Simulation summary

SiGe [P1]
functional: Tersoff (force field)
mixing enthalpy (reference states: Ge and Si, both in space group R-3): 9.334 meV per atom

In2Sb6Se6Te5S, isolated sheet
functional: LAK
remark: doubtful: it includes the strain energy of another functional's geometry
mixing energy relative to isostructural InSb3Se3Te3 and InSb3Se3S3 sheets: 20.20 meV per atom

Ti3Se4 [P63/m], P substitutional on Se (P_Se) (4-fold site), sublattice concentration 1/16
functional: BLYP
density of states N(E) averaged over approximately E_F ± 0.4 eV: 0.603 states/eV per atom

GaAl2SbAs2 [P3m1], (11-20) face, slab thickness = 8.4 Å
functional: rev-vdW-DF2
theoretical lowest direct band-gap energy E_dir: 1.262 eV

ZrTe5 [Cmcm], isolated sheet, 2 monolayers
functional: DFT (LDA)
remark: doubtful: the k-points may have missed a band edge, or a crossing of bands
ionization energy: 4.65 eV

Hf3TiO8 [I-42m]
functional: DFT-PBE
theoretical E_gap: 3.39 eV

IrGe [Pnma], (010) face, slab thickness = 7.1 Å
functional: DFT-PBEsol
work function φ: 4.75 eV

Y2C2IBr, Se substitutional on Br (Se_Br) in a sheet, sublattice concentration 1/4
functional: rev-vdW-DF2
remark: doubtful: it includes the strain energy of another functional's geometry
ΔE_sub: 1.13 eV

Ag3Cu3Sn2 [Pm], Mg substitutional on Ag (Mg_Ag) (site 3 of 3), sublattice concentration 1/12
functional: DFT-PBEsol
length of lattice vector a: 4.898 angstrom
cell length b: 4.433 angstrom
lattice parameter c: 5.963 angstrom
avg. dopant–NN distance (12 neighbors): 2.891 angstrom
volume change per atom: 0.453 %

InGaSe2 [P63mc], sheet, 2 layers
functional: HSE06@PBE
remark: doubtful
ionization energy: 5.77 eV

HfZr2TiO8 [Pm], neutral Zr vacancy (site 1 of 2), 24-atom cell
functional: DFT-r2SCAN
net spin magnetic moment per cell: 4 μ_B
largest atomic spin magnetic moment: 0.930 μ_B

Sn2PtS3Se3 [Cm], isolated sheet, thickness 1 layer
functional: HSE06@PBE
theoretical E_gap: 1.73 eV

InF3 [R-3c], Sn substituting for In, 1 in 8
functional: MS2
theoretical max. energy gap near E_F: 4.004 eV
theoretical energy gap between occupied and unoccupied states: 0.000 eV
observed: undoped InF3 (R-3c): band gap 8.2 eV

Sr2Ni2SiGe [Pmm2], Ga substitutional on Ge (Ga_Ge), sublattice concentration 1/4
functional: DFT-PBEsol
ΔE_sub: 0.47 eV

S [Pm-3m]
functional: r²SCAN+D4
V/N: 16.8 Å^3/atom
observed: S (Fddd): volume 25.76 Å³/atom (298 K, diffraction)

Al3PAs2 [Imm2]
functional: DFT-PBE
length of lattice vector a: 4.001 angstrom
cell length b: 12.00 angstrom
lattice parameter c: 5.652 angstrom

Hf2Zr2C3N [R-3m]
functional: DFT-r2SCAN
density of states N(E) averaged over approximately E_F ± 0.4 eV: 0.132 states/eV per atom

Al3As2Sb [Imm2], (010) surface, 18.8 Å film
functional: HSE06@PBE
remark: doubtful: the step to a band edge, which was taken from another method's bands, may not hold here
theoretical E_gap: 1.24 eV

CrO3 [Ama2], Ta substitutional on Cr (Ta_Cr), dopant: Ta, 12.5%
functional: r²SCAN+D3(BJ)
length of lattice vector a: 5.835 angstrom
cell length b: 8.362 angstrom
lattice parameter c: 4.604 angstrom
avg. dopant–NN distance (4 neighbors): 1.870 angstrom
volume change per atom: 0.850 %

MoGeC2 [P3m1], (11-20) face, slab thickness = 6.4 Å
functional: DFT-PBE
density of states N(E) averaged over approximately E_F ± 0.2 eV: 0.307 states/eV per atom

InGaAl2N4 [Pm], C substitutional on N (C_N) (next to 3 Al and 1 Ga), dopant: C, 12.5%
functional: HSEsol
remark: doubtful
theoretical max. energy gap near E_F: 1.766 eV

tetragonal AgI [P4/nmm], sheet, 3 layers
functional: PBE+D3
CBM depth below vacuum: 3.92 eV

Hf3ZrO8 [Amm2], neutral Hf vacancy (V_Hf) (site 1 of 2), 24-atom simulation cell
functional: DFT-PBEsol
net spin magnetic moment per cell: 4 μ_B

Pb3ZrTi2O9 [Pmm2]
functional: DFT-PBEsol
length of lattice vector a: 3.958 angstrom
cell length b: 11.77 angstrom
lattice parameter c: 4.279 angstrom